Computed values

According to SevenNet-0 (machine-learned potential), TlHPbF₆ (space group P1) has a bulk modulus of 17 GPa. At the PET-MAD-S 1.6 (machine-learned potential) level, CsNa₂TaS₄ (space group I4̄2m) shows a shear modulus (Hill average) of 9.77 GPa, a Young's modulus (Hill average) of 25.75 GPa, an elastic constant C11 of 44.38 GPa, an elastic constant C12 of 19.86 GPa, an elastic constant C13 of 14.59 GPa and an elastic constant C33 of 31.01 GPa. According to HSE03, copper selenophosphate (Cu₃PSe₄) (space group P4̄3m) ((001)-plane biaxial strain: +1%) (remark: without LO-TO splitting) has a highest zone-center phonon of 370 cm⁻¹. According to HSE06, PdNb₂Te₆ (space group C2/m) (remark: doubtful: it includes the strain energy of another functional's geometry) has a formation energy of -0.54 eV per atom. According to PBEsol, Al₂InB₂As₅ (space group Cm) has a bulk modulus of 85 GPa. According to vdW-DF-cx, Li₂CrOCl₅ (space group Cm) has a calculated band gap of 1.24 eV. According to PBEsol, HfPtAl (space group P6₃/mmc) (fixed TiPtAl cell) (remark: without LO-TO splitting) has a highest zone-center phonon of 365 cm⁻¹. At the PBEsol level, BaSrTlTaO₆ (space group F4̄3m) (remark: doubtful: the cell and its end members may not have kept one structure) shows an energy of mixing from Sr2TlTaO6 and Ba2TlTaO6 in the Fm-3m structure of 2.174 meV/atom. According to r²SCAN, Na4GaCl5 (space group C2/m) has a density of 2.422 g/cm³, a mean distance to the nearest neighbour of 2.811 Å, a lattice constant a of 13.43 Å, a lattice constant b of 4.009 Å, a lattice constant c of 9.946 Å and a β of the conventional cell of 119.8 °. According to PBEsol, MoNb4N5 (space group P-6m2) has a calculated band gap of 0.00 eV. According to HSE06, Ba₃LaO₄ (space group C2/m) (remark: without LO-TO splitting) has a highest zone-center phonon of 364 cm⁻¹. According to MACE-MPA-0 (machine-learned potential), TiIrCo₄ (space group F4̄3m) has a lowest optical phonon at the zone centre (negative if imaginary) of 81.64 cm⁻¹. At the r²SCAN level, CdIn₂SiN₄ (space group I4̄2m) (at a pressure of 10 GPa) shows a lattice constant a of 4.849 Å, a lattice constant c of 8.757 Å, a density of 6.873 g/cm³ and a mean distance to the nearest neighbour of 1.890 Å. According to PBEsol, OsGaTl (space group I4mm) has a density of states within about 0.2 eV of the Fermi level of 0.218 states/eV per atom, a mean Fermi velocity of 4.941 10⁵ m/s, a shear modulus (Hill average) of 56.36 GPa, a Young's modulus (Hill average) of 144.4 GPa, an elastic constant C11 of 203.0 GPa and an elastic constant C12 of 124.6 GPa. According to LDA, LaRu₂SiAs (space group I4mm) has a volume of 17.4 Å³ per atom. At the r²SCAN level, Mg4TaNbN6 (space group Cm) shows a formation energy of -1.23 eV per atom. According to rev-vdW-DF2, AlB₂N₃ (space group Cm) ((001)-plane biaxial strain: +1%) has a volume of 8.9 Å³ per atom. At the r²SCAN level, Rb₂H₂S (space group C2/c) shows a density of 2.890 g/cm³, a mean distance to the nearest neighbour of 2.229 Å, a lattice constant a of 9.675 Å, a lattice constant b of 5.468 Å, a lattice constant c of 9.539 Å and a β of the conventional cell of 111.0 °. At the vdW-DF-cx level, HP-LaPdSn shows a formation energy of -0.94 eV per atom. According to r²SCAN+SOC, YCu₄Si₂ (space group I4/mmm) has a formation energy of -0.18 eV per atom. At the BEEF-vdW level, TaNbRuCu (space group P2/m) shows a density of states within about 0.2 eV of the Fermi level of 0.815 states/eV per atom and a mean Fermi velocity of 4.405 10⁵ m/s. At the GFN1-xTB (tight binding) level, In2Ga5AlN8 (space group P3m1) shows a volume of 13.8 Å³ per atom. At the GLLB-SC level, delafossite silver aluminate (space group R3̄m) (at a pressure of 1.5 GPa) shows a calculated band gap of 2.59 eV. When AgAlO2 (3-layer polytype, R-3m) at ambient pressure is measured, the band gap is 3.2 eV (powder, diffuse reflectance). According to LDA, Nb₆IrNi (space group Pm3̄) has a calculated band gap of 0.00 eV. According to r²SCAN, MgAs₂ (space group I4₁22) has a calculated smallest direct gap of 1.173 eV. According to PBEsol, HfTiWN₃ (space group I4mm) has a lowest optical phonon at the zone centre (negative if imaginary) of 58.36 cm⁻¹. At the HSE06 level, RbK₄AuSb₂ (space group R3̄m) shows a density of 3.728 g/cm³, a mean distance to the nearest neighbour of 3.254 Å, a lattice constant a of 6.004 Å, a lattice constant c of 29.21 Å and a mean distance from the Au site to its 2 nearest neighbours of 2.650 Å. At the MS-B86bl level, Ba₂SrCaTe₄ (space group I4/mmm) shows a volume of 41.0 Å³ per atom. At the HSE06 level, Fe₄TiSi₃ (space group P4/mmm) shows a calculated band gap of 1.13 eV. According to PBEsol, AuSn₂Sb (space group R3̄m) has a lattice constant a of 4.192 Å, a lattice constant c of 19.79 Å, a density of 9.197 g/cm³ and a mean distance to the nearest neighbour of 2.879 Å. According to PBEsol, LaNi₄Ge (space group Cmmm) has a density of states within about 0.4 eV of the Fermi level of 0.649 states/eV per atom. According to MACE-MPA-0 (machine-learned potential), CaPd₂Ge₂ (space group I4/mmm) has a formation energy of -0.72 eV per atom.